First-principles data

Q: What does r²SCAN give for InGa5B2Sb8 in R3m?
A: The enthalpy of formation is 0.05 eV/atom.

Task: estimate the mBEEF result for Hf1 N4 Ti1 Zr2 in Pmm2, #25.
Answer: N(E) within ~0.2 eV of E_F 0.362 states/eV per atom

Q: What does HSE give for SiSe2 (silicon diselenide) in P41212, #92 (remark: doubtful)?
A: The cell volume per atom is 21.9 Å3/atom.
As measured, SiSe2 (Ibam) has a volume of 28.28 Å³/atom (diffraction).

Q: What does GGA-PBEsol give for RbCa2O6At in R-3?
A: The computed bandgap is 1.19 eV.